Calculations on CdTiCSe (Pmm2) with DFT (PBE) yield a length of lattice vector a of 3.550 Å, a unit-cell edge length b of 3.968 Å, a cell parameter along the c axis of 5.719 Å, a density ρ of 5.180 g/cc, an average nearest-neighbour interatomic distance of 2.190 Å and an average distance between Cd and its 2 nearest neighbours of 2.253 Å.

With PBE+D3(BJ), we obtain for a sheet of ZrSSe (double layer, interlayer rotation 180°, S at the Zr top site) a length of lattice vector a of 3.696 Å, an average nearest-neighbour interatomic distance of 2.601 Å, a thickness excluding van der Waals radii of 9.050 Å and a center-to-center interlayer distance of 5.997 Å.

With DFT (PBEsol), we obtain for rock-salt gadolinium mononitride a length of lattice vector a of 4.925 Å, a density ρ of 9.525 g/cc, an average nearest-neighbour interatomic distance of 2.462 Å and an average distance between N and its 6 nearest neighbours of 2.462 Å. Measurements on GdN (Fm-3m) find a = 4.986 Å (298 K) and a density of 9.1 g/cm³ (cubic, theoretical density).

With DFT (PBEsol), we obtain for barium titanium oxide (Amm2) a length of lattice vector a of 3.964 Å, a unit-cell edge length b of 5.670 Å, a cell parameter along the c axis of 5.688 Å, a density ρ of 6.058 g/cc, an average nearest-neighbour interatomic distance of 2.076 Å and an average distance between Ba and its 12 nearest neighbours of 2.829 Å. Measurements on BaTiO3 (Amm2) find a = 3.981, b = 5.671, c = 5.69 Å (diffraction, on the paper's own axes). Measurements on BaTiO3 (P4mm) find a density of 6 g/cm³ (300 K).